Computed values

Compound  Symmetry  Case  experimental value  Functional  Remark  Result
WGe  P-6m2  -  -  PBE  -  density of states within about 0.2 eV of the Fermi level 0.314 states/eV per atom; mean Fermi velocity 4.740 10⁵ m/s; Drude plasma energy (mean over directions) 3.489 eV; Drude plasma energy (in the basal plane) 2.906 eV; Drude plasma energy (along c) 4.431 eV; resistivity times mean free path, ρλ (mean over directions) 21.87 10⁻¹⁶ Ω m²
Ru3Ta2Ti  P4/mmm, No. 123  -  -  r²SCAN+SOC  -  density of states within about 0.2 eV of the Fermi level 0.857 states/eV per atom
L11 NiCu  R-3m  -  -  WC  -  density of states within about 0.2 eV of the Fermi level 0.869 states/eV per atom; mean Fermi velocity 3.443 10⁵ m/s
NiAs-type nickel monoantimonide  -  -  -  PBEsol  -  density of states within about 0.2 eV of the Fermi level 0.513 states/eV per atom; mean Fermi velocity 6.595 10⁵ m/s; shear modulus (Hill average) 56.98 GPa; Young's modulus (Hill average) 149.0 GPa; elastic constant C11 196.0 GPa; elastic constant C12 105.2 GPa
MoVTaP3  P-6, No. 174  -  -  PBEsol  -  density of states within about 0.2 eV of the Fermi level 0.474 states/eV per atom; shear modulus (Hill average) 135.2 GPa; Young's modulus (Hill average) 334.4 GPa; elastic constant C11 314.1 GPa; elastic constant C12 109.8 GPa; elastic constant C13 167.8 GPa
Ge2SiC  P-4m2, No. 115  -1.5% biaxial strain in the (001) plane  -  GFN1-xTB (tight binding)  -  density of states within about 0.2 eV of the Fermi level 0.105 states/eV per atom; energy relative to the unstrained cell 4.240 meV/atom; mean in-plane stress, positive in tension -2.516 GPa
GaAg2Au  P-6m2, No. 187  -  -  LDA  doubtful  density of states within about 0.2 eV of the Fermi level 0.309 states/eV per atom; mean Fermi velocity 8.362 10⁵ m/s
SnInAg  R3m, No. 160  -  -  PBE  -  density of states within about 0.2 eV of the Fermi level 0.440 states/eV per atom; mean Fermi velocity 10.30 10⁵ m/s
Zr3MoN4  P-6m2, No. 187  on the lattice of HfZr3N4  -  LDA  -  density of states within about 0.2 eV of the Fermi level 0.566 states/eV per atom
TiHfC2  P4/nmm, No. 129  -  -  WC  -  density of states within about 0.2 eV of the Fermi level 0.150 states/eV per atom
tetragonal caesium superoxide  -  +3% biaxial strain in the (110) plane, other dimensions held  -  r²SCAN  -  density of states within about 0.2 eV of the Fermi level 2.278 states/eV per atom; mean Fermi velocity 0.814 10⁵ m/s; Drude plasma energy (mean over directions) 1.632 eV; resistivity times mean free path, ρλ (mean over directions) 15.10 10⁻¹⁶ Ω m²; energy relative to the unstrained cell 7.601 meV/atom; mean in-plane stress, positive in tension 1.446 GPa
Mo  Im-3m  -  plasma energy = 7.46 eV (by Drude fit to optical constants); Mo (Im-3m): product of resistivity and mean free path = 7.7 10⁻¹⁶ Ω m² (film, 295 K, by Fuchs' model, Fuchs-Sondheimer fit of resistivity against thickness)  r²SCAN  -  density of states within about 0.2 eV of the Fermi level 0.568 states/eV per atom; mean Fermi velocity 8.330 10⁵ m/s; Drude plasma energy (mean over directions) 8.664 eV; resistivity times mean free path, ρλ (mean over directions) 6.248 10⁻¹⁶ Ω m²
Cu3Al  Pmmm, No. 47  -  -  RPBE  -  density of states within about 0.2 eV of the Fermi level 0.291 states/eV per atom; mean Fermi velocity 10.04 10⁵ m/s
NiRuZrSi2  I-4m2, No. 119  -  -  LAK  -  density of states within about 0.2 eV of the Fermi level 0.420 states/eV per atom
alpha-elemental tin  Fd-3m, No. 227  +2.25% biaxial strain in the (110) plane  -  PBE  -  density of states within about 0.2 eV of the Fermi level 0.088 states/eV per atom
diplatinum silicide  I4/mmm, No. 139  -  -  r²SCAN  -  density of states within about 0.2 eV of the Fermi level 0.236 states/eV per atom; mean Fermi velocity 11.19 10⁵ m/s
InNi3N  Pm-3m, No. 221  -  -  AM05  -  density of states within about 0.2 eV of the Fermi level 0.363 states/eV per atom
3R-calcium disilicide  R-3m, No. 166  -  -  PBE  -  density of states within about 0.2 eV of the Fermi level 0.229 states/eV per atom; mean Fermi velocity 4.037 10⁵ m/s
aluminium  -  +1% uniaxial strain along [001]  unstrained Al (Fm-3m): plasma energy = 15.2 eV (from fit of measured dielectric function to free-electron model, optical), plasma energy = 14.8 eV, plasma energy = 15 eV, product of resistivity and mean free path = 7.6 10⁻¹⁶ Ω m² (single crystal, by Fuchs' model, residual resistivity against thickness)  PBEsol  -  density of states within about 0.2 eV of the Fermi level 0.408 states/eV per atom; mean Fermi velocity 14.33 10⁵ m/s; Drude plasma energy (mean over directions) 12.41 eV; Drude plasma energy (in the basal plane) 12.34 eV; Drude plasma energy (along c) 12.53 eV; resistivity times mean free path, ρλ (mean over directions) 5.059 10⁻¹⁶ Ω m²
Heusler GaNi2Hf  -  -  -  r²SCAN  -  density of states within about 0.2 eV of the Fermi level 0.667 states/eV per atom; mean Fermi velocity 3.729 10⁵ m/s
Ga2PdLi  Fm-3m, No. 225  on the lattice of LiPdAl2  -  LDA  -  density of states within about 0.2 eV of the Fermi level 0.204 states/eV per atom; mean Fermi velocity 11.27 10⁵ m/s
B2 HfRu  Pm-3m  -  -  PBE+SOC  -  density of states within about 0.2 eV of the Fermi level 0.231 states/eV per atom; mean Fermi velocity 6.814 10⁵ m/s
NbTa  P4/nmm, No. 129  -  -  LDA  -  density of states within about 0.2 eV of the Fermi level 1.347 states/eV per atom; mean Fermi velocity 5.205 10⁵ m/s
titanium(III) nitride  -  on the lattice of TiC  unstrained TiN (Fm-3m): plasma energy = 7 eV  PBEsol  -  density of states within about 0.2 eV of the Fermi level 0.442 states/eV per atom; mean Fermi velocity 6.818 10⁵ m/s; Drude plasma energy (mean over directions) 7.503 eV; resistivity times mean free path, ρλ (mean over directions) 6.183 10⁻¹⁶ Ω m²
Heusler LiPd2Ge  Fm-3m  -1% uniaxial strain along [001]  -  PBE+SOC  -  density of states within about 0.2 eV of the Fermi level 0.430 states/eV per atom; mean Fermi velocity 7.347 10⁵ m/s
LaAg  Pm-3m  -  -  rSCAN  -  density of states within about 0.2 eV of the Fermi level 0.884 states/eV per atom; mean Fermi velocity 5.189 10⁵ m/s
B2 ZnAu  Pm-3m, No. 221  +1% uniaxial strain along [111], other dimensions held  -  r²SCAN  -  density of states within about 0.2 eV of the Fermi level 0.224 states/eV per atom; mean Fermi velocity 15.87 10⁵ m/s; Drude plasma energy (mean over directions) 9.715 eV; Drude plasma energy (in the basal plane) 9.701 eV; Drude plasma energy (along c) 9.743 eV; resistivity times mean free path, ρλ (mean over directions) 8.171 10⁻¹⁶ Ω m²
CuNaSi  P6_3/mmc, No. 194  -  -  PBE  -  density of states within about 0.2 eV of the Fermi level 0.556 states/eV per atom
Al3Ag  P4/mmm, No. 123  -  -  LDA  -  density of states within about 0.2 eV of the Fermi level 0.335 states/eV per atom
AlRu2Ti  P4/mmm, No. 123  -  -  PBE  -  density of states within about 0.2 eV of the Fermi level 0.622 states/eV per atom; mean Fermi velocity 4.065 10⁵ m/s
NiAgAl  I4mm  on the lattice of NiCuAl  -  BLYP  -  density of states within about 0.2 eV of the Fermi level 0.390 states/eV per atom; mean Fermi velocity 7.781 10⁵ m/s
Tl3Ca  Pm-3m, No. 221  -  -  PBEsol  -  density of states within about 0.2 eV of the Fermi level 0.543 states/eV per atom; mean Fermi velocity 8.987 10⁵ m/s; shear modulus (Hill average) 16.15 GPa; Young's modulus (Hill average) 42.74 GPa; elastic constant C11 54.37 GPa; elastic constant C12 33.22 GPa